Computed values

compound  space group  case  theory  average volume per atom [Å3/atom]  expt.
Ga3PAs2  #9  +0.75% biaxial strain in the (010) plane  PBEsol  22  -
AuAg9In2  Cmmm  at 6 GPa  PBE  18  -
LaPt2GeAs  #25  -  PET-MAD-S 1.6 (machine-learned potential)  20  -
Pb3CGe2  #119  -  PBE  28  -
ZrSnS2Se2  Cm  -1.2% biaxial strain in the (100) plane  LDA  23  -
Sn3GeO4  Cm  -  r2SCAN+rVV10  17  -
intermetallic YGa2  #191  -  PBEsol  20  volume = 21.05 Å³/atom (diffraction)
Zr2GeSiO8  #82  -1% biaxial strain in the (001) plane  PBEsol  10  -